Q: What does r²SCAN give for tetragonal ordered Mg0.5Hg0.5Ag (I-4m2)?
A: The volume is 18 Å3/atom.

Task: estimate the HSE06 result for rhombohedral BiScTe3 (R3m).
Answer: volume 33 Å3/atom

Q: What does PBE0 give for ZrO2 (P42/nmc)?
A: The volume is 11 Å3/atom.
As measured, it has a volume of 11.13 Å³/atom (diffraction).

Q: What does r²SCAN give for orthorhombic BaCa2UN4 (Fmm2)?
A: The volume is 17 Å3/atom.

Q: What does r²SCAN give for orthorhombic Mg4AuHg (Pmc21)?
A: The volume is 20 Å3/atom.

Q: What does HSE06 give for rhombohedral Zn2Sc2O5 (R3m)?
A: The volume is 12 Å3/atom.

Q: What does r²SCANh give for beta-Mg3As2 (P-3m1)?
A: The volume is 21 Å3/atom.
In the lab, Mg3As2 (Pn-3m) shows a volume of 22.70 Å³/atom (diffraction).

Q: What does r²SCAN+rVV10 give for wurtzite MgTe (P63mc)?
A: The volume is 33 Å3/atom.
As measured, MgTe (P63mc) has a volume of 33.00 Å³/atom (diffraction).